ZrLiSi (P-6m2)
functional: DFT-HSE06
E_f: -0.48 eV per atom

MgAg2SiSe4 (I-42m)
functional: DFT-HSE06
min. optical phonon freq. at Γ (imag. as negative): 43.34 cm⁻¹

Na3SbS4 (P-43m)
functional: DFT-HSE06
calculated minimum direct energy gap: 2.881 eV
hole effective mass (harmonic mean over directions): 2.557 m0
Hill shear modulus: 7.58 GPa
Hill-averaged Young's modulus: 20.58 GPa
elastic stiffness coefficient c11: 32.11 GPa
elastic stiffness coefficient c12: 19.98 GPa

MgGa2SnN4 (I-42m)
functional: WC
volume per atom: 12.8 Å3/atom

Ag2H6As2IBr (Pm)
functional: DFT-r2SCAN
CBM effective mass: 0.34 m0

HfZr3CN3 (P3m1)
functional: WC
remark: doubtful: it includes the strain energy of another functional's geometry
E_f: -1.60 eV per atom

w-AlN, +3.38% shear strain between [0001] and [11-20]
functional: DFT-r2SCAN
remark: without LO-TO splitting
highest optical phonon frequency at Γ: 741 cm⁻¹
measured: AlN (F-43m): highest zone-centre phonon 646 cm⁻¹ (film, infrared spectroscopic ellipsometry)

Au3Cu5 (Cmmm), -2.4% biaxial strain in the (001) plane
functional: DFT-r2SCAN
largest Cu–ligand distance in the first coordination shell: 2.735 Å
perpendicular strain ε_⊥ along the (001) normal: 3.455 %

TlSbTe2 (R3m)
functional: DFT-HSE06
calculated VBM–CBM gap: 0.61 eV

Ta2CrCo (Fm-3m), on the lattice of Ta2CrRu
functional: DFT-HSE06
net magnetization: 0.31 μB/atom

HfSe3 (P2_1/m), -1.5% uniaxial strain along [010]
functional: rVV10
DOS near E_F (about ±0.2 eV): 0.116 states/eV per atom
elastic strain energy: 2.138 meV/atom
uniaxial stress (tension positive): -1.762 GPa

SiGeO4 (P1)
functional: DFT-PBEsol
volume per atom: 13.2 Å3/atom

Fe7Co (Im-3m)
functional: DFT (LDA)
calculated VBM–CBM gap: 0.00 eV

MnRhF6 (R-3)
functional: DFT-PBEsol
remark: not the ground state
crystallographic density D_x: 4.642 g/cm³
mean nearest-neighbor separation: 1.922 Å
a-axis length: 4.999 Å
lattice parameter c: 13.48 Å
average Mn-site bond length (6 nearest neighbors): 1.915 Å

Re5Ga (Cmmm)
functional: DFT-PBEsol
volume per atom: 14.5 Å3/atom

BaCaCdAs2 (Cmc2_1), on the lattice of BaCaCdSb2
functional: DFT-HSE06
calculated minimum direct energy gap: 0.806 eV

NiAlAs (F-43m), on the lattice of NiAlP
functional: DFT-r2SCAN
DOS near E_F (about ±0.2 eV): 0.168 states/eV per atom
average Fermi velocity: 5.474 10⁵ m/s
max. atomic spin moment m_s: 0.000 μ_B

Mg2TiSnO6 (R3)
functional: DFT-PBEsol
elastic stiffness coefficient c33: 240.7 GPa
elastic stiffness coefficient c44: 72.15 GPa
max. Γ phonon freq. (computed cell): 669.3 cm⁻¹
ν_VRH: 0.285
polycrystalline longitudinal elastic wave velocity v_l: 7.421 km/s
transverse elastic wave velocity in the polycrystal: 4.068 km/s

In8P7As (P3m1)
functional: r2SCAN+D4
hole effective mass (harmonic mean over directions): 0.225 m0

KYIn2I5Cl (P1)
functional: DFT-PBEsol
E_f: -1.27 eV per atom

IF5 (Cmc21)
functional: PET-OMAD-S+D3(BJ) (machine-learned potential)
remark: doubtful: it relaxed to a cell whose proportions differ from the given one's by over 8%; without LO-TO splitting
highest optical phonon frequency at Γ: 657 cm⁻¹

Ag2AuTlTiSe4 (P-42m), on the lattice of Ag2AuTlTiS4
functional: HSE12
calculated minimum direct energy gap: 2.902 eV

NaGaTe2 (I4/mcm)
functional: DFT-HSE06
remark: without LO-TO splitting
highest optical phonon frequency at Γ: 233 cm⁻¹

MgLa2GeO6 (R-3), at 5 GPa
functional: PBE0
calculated minimum direct energy gap: 6.933 eV